Simulation summary

- ScBaSe2F in P4/mmm: DFT (PBEsol) V/N 23.2 Å3/atom
- CaO in P6_3mc: rVV10 V/N 16.7 Å3/atom [expt.: CaO (Fm-3m): volume 13.92 Å³/atom (300 K, diffraction)]
- SnTaHf2 in Ama2: DFT (r2SCAN) V/N 20.5 Å3/atom
- In2GaTe2Se in P-3m1, +3% biaxial strain in the (11-20) plane: SevenNet-0 (machine-learned potential) V/N 29.5 Å3/atom
- SnGe2Br6 in C2/m: r2SCAN+rVV10 V/N 30.8 Å3/atom
- Al2RhNi in I-4m2: DFT (PBEsol) V/N 12.8 Å3/atom
- LiAg2Si in Fm-3m: SCAN V/N 14.8 Å3/atom
- Hg2Pb4S3Se3 in C2/m: DFT (PBEsol) V/N 25.2 Å3/atom
- Cd3PbTe4 in Cm: vdW-DF3-opt2 V/N 35.3 Å3/atom
- Ba3OS2 in P-3m1: SevenNet-0 (machine-learned potential) V/N 29.2 Å3/atom
- HfTe in P-6m2: DFT (r2SCAN) V/N 23.4 Å3/atom
- TaVMoRh in F-43m: vdW-DF2 V/N 16.3 Å3/atom
- SrCaMn4Ge4 in Cmmm: DFT (r2SCAN) V/N 20.2 Å3/atom
- GaIn4AsSb4 in Imm2, under biaxial strain of -2.4% in the (001) plane: DFT (PBEsol) V/N 31.3 Å3/atom
- La2Cu2GeGa in P-6m2: DFT (r2SCAN) V/N 22.4 Å3/atom
- Ga2InBP3Sb in Amm2: AM05 V/N 20.8 Å3/atom
- SnZn6O8 in Fm-3m: DFT (PBEsol) V/N 10.6 Å3/atom
- ordered PtS0.25Se1.75 in P3m1: rVV10 V/N 21.4 Å3/atom
- NiPtTi2Ge2 in R3m: CAM-B3LYP V/N 16.1 Å3/atom
- AlSCl in P3m1: PET-OMAD-S+D3(BJ) (machine-learned potential) V/N 22.0 Å3/atom
- RuTi2ZrN4 in R3m: DFT (r2SCAN) V/N 10.2 Å3/atom
- zinc-blende MgTe: r2SCAN+rVV10 V/N 33.4 Å3/atom [expt.: MgTe (P63mc): volume 32.42 Å³/atom (diffraction)]
- Ca2MgAu in Cmmm: DFT (LDA) V/N 24.8 Å3/atom
- SrLaRu2Ge2 in P4mm: PET-OMAD-S (machine-learned potential) V/N 21.9 Å3/atom
- AlZnBO4 in I-4, pressure: 4 GPa: DFT (LDA) V/N 9.6 Å3/atom
- RuSi in Pnma: hybrid DFT (HSE06) V/N 13.2 Å3/atom
- SrYAgSeTe2 in Cmcm: DFT (r2SCAN) V/N 29.1 Å3/atom
- ZnCo2ZrHf in Imm2, uniaxially strained by +1.5% along [010]: MACE-MPA-0 (machine-learned potential) V/N 15.8 Å3/atom
- CdRb2F2I2 in I4/mmm, under biaxial strain of -1.5% in the (001) plane: SevenNet-0+D3(BJ) (machine-learned potential) V/N 28.0 Å3/atom
- CuZnInSe3 in Cm: PET-OMat-S+D3(BJ) (machine-learned potential) V/N 23.8 Å3/atom
- Ag2BeSiS4 in I-42m: BEEF-vdW V/N 19.8 Å3/atom
- ZnSc3C in Pm-3m: hybrid DFT (HSE06) V/N 18.3 Å3/atom